Computed values

Measurements on unstrained ZnS (10-layer polytype, P63mc) find a volume of 19.76 Å³/atom (diffraction). We ran Stillinger-Weber (force field) on 10H-zinc sulphide (biaxially strained by +1% in the (0001) plane) and found that its volume is 19.9 Å³ per atom. We ran SevenNet-0 (machine-learned potential) on PtRu2CoSi4 (Pm) and found that its bulk modulus is 193 GPa.